Computed values

r²SCAN gives O11Ti6 (space group C2/m) (remark: the magnetic order is undecided) a largest atomic moment of 0.32 μB, a magnetisation of 0.12 T, a size of the spin polarisation at Fermi level of 99 % and a lead of parallel spins over the best other order of 3 meV per magnetic atom.
r²SCAN gives Ga2Ir4Na (space group P4_2/mnm) a largest atomic moment of 0.36 μB, a magnetisation of 0.16 T, a size of the spin polarisation at Fermi level of 28 % and a lead of parallel spins over the best other order of 10 meV per magnetic atom.
r2SCAN+U gives F6MnPd (space group Fm-3m) a largest atomic moment of 2.81 μB, a magnetisation of 0.48 T and a lead of parallel spins over the best other order of 65 meV per magnetic atom.
r2SCAN+U gives BaFe2O4 (space group Ama2) a largest atomic moment of 3.66 μB, a magnetisation of 0.00 T and a lead of parallel spins over the best other order of -317.6 meV per magnetic atom. In the lab, BaFe2O4 (Cmc21) shows an ordered moment of 4.58 μB (for Fe).
GGA-PBE predicts that F4MnRb (space group P2) has a largest atomic moment of 3.23 μB, a magnetisation of 0.44 T and a lead of parallel spins over the best other order of 3 meV per magnetic atom. As measured, F4MnRb (P21/c) has an ordered moment of 2.97 μB (for Mn, 1.5 K, neutron powder diffraction).
HSE06 predicts that AgCuF5 (space group P-1) has a largest atomic moment of 1.25 μB and a magnetisation of 0.00 T.
r²SCAN gives AlGdPd2 (space group Pnma) (remark: the magnetic order is undecided) a largest atomic moment of 7.10 μB, a magnetisation of 1.15 T, a size of the spin polarisation at Fermi level of 3 % and a lead of parallel spins over the best other order of 2 meV per magnetic atom.
r²SCAN gives Mg2Mn3NiO8 (space group C2/m) a largest atomic moment of 4.01 μB, a magnetisation of 0.24 T and a lead of parallel spins over the best other order of -98 meV per magnetic atom.
GGA-PBE predicts that LiEuP (space group P63/mmc) has a largest atomic moment of 6.78 μB, a magnetisation of 1.34 T, a size of the spin polarisation at Fermi level of 100 % and a lead of parallel spins over the best other order of 25 meV per magnetic atom.
r²SCAN gives MnSnAs2 (space group I-42d) a largest atomic moment of 4.12 μB, a magnetisation of 0.00 T and a lead of parallel spins over the best other order of -96 meV per magnetic atom.
r2SCAN+U predicts that CoF6Ni2 (space group P4_2/mnm) has a largest atomic moment of 2.64 μB, a magnetisation of 0.00 T and a lead of parallel spins over the best other order of -17 meV per magnetic atom.
r²SCAN predicts that FeOsU2 (space group P2_13) has a largest atomic moment of 2.40 μB, a magnetisation of 0.03 T and a size of the spin polarisation at Fermi level of 18 %.